Calculated properties

Formula	Space group	Theory	Remark	Result	experimental value
Ag2AuCu5	Cmmm	DFT (PBEsol)	-	longitudinal sound velocity v_l (polycrystalline) 4.375 km/s; polycrystalline shear wave velocity 2.034 km/s; Debye temperature Θ_D from the average sound velocity 286.7 K	-
AlS2Tl	I-4m2	rSCAN	doubtful: it includes the strain energy of another functional's geometry	heat of formation -1.00 eV atom⁻¹	-
scheelite-type GdO4V	-	DFT (PBEsol)	without LO-TO splitting	top zone-centre optical mode 830 cm⁻¹	highest zone-centre phonon 830 cm⁻¹ (Raman)
Pb2S3Te2Zn3	R3m	SG4	-	heat of formation -0.33 eV atom⁻¹	-